DFT results

Crystal & Space group & Case & Functional & Result & expt. \\
\hline
PrAuGe & P6_3mc & - & optPBE-vdW & DOS within ~0.2 eV of EF 1.769 states/eV per atom; spin polarization near the Fermi level 92.63 %; highest spin magnetic moment among all atomic sites 2.021 μ_B & - \\
ordered In0.25Al0.75As & P-43m & +1.6% strain applied along the [001] axis & DD-r2SCANH & computed energy gap 2.24 eV & - \\
Ba2CaSiO & C2/m & - & DFT (PBEsol) & aggregate shear-wave velocity VS 2.404 km/s; θD from elastic constants 266.2 K & - \\
In2AuAlSb2P2 & P1 & - & r2SCAN meta-GGA & formation energy per atom -0.19 eV per atom & - \\
ordered In0.6Al0.4As0.2Sb0.8 & R3m & at 2 GPa & HSE06 hybrid DFT & V/N 30.2 Å3/atom & - \\
Ge3Se & Cmcm & - & DFT-LDA & DOS within ~0.2 eV of EF 0.442 states/eV per atom & - \\
VAgZn2 & P4/mmm & in the VAgAl2 lattice & r2SCAN+D3(BJ)-ATM & basal-plane ρλ 11.88 10⁻¹⁶ Ω m²; ρ × λ parallel to the c axis 14.28 10⁻¹⁶ Ω m² & - \\
VIr3 & Pm-3m & at 9 GPa & MS2 & V/N 13.3 Å3/atom & VIr3 (Pm-3m) at ambient pressure: volume 13.83 Å³/atom (diffraction) \\
Rh3CoGa2 & P2/m & - & SevenNet-l3i5 (machine-learned potential) & compression modulus 204 GPa & - \\
SrScAg5 & I-4m2 & - & r2SCAN+D3(BJ)-ATM & DOS within ~0.2 eV of EF 0.524 states/eV per atom & - \\
Ag5Pd & R32 & - & DFT (PBEsol) & lowest optical phonon frequency at Γ (imaginary shown as negative) 74.60 cm-1 & - \\
Ca2SeF2 & I4/mmm & - & r2SCAN+SOC & formation energy per atom -3.41 eV per atom & - \\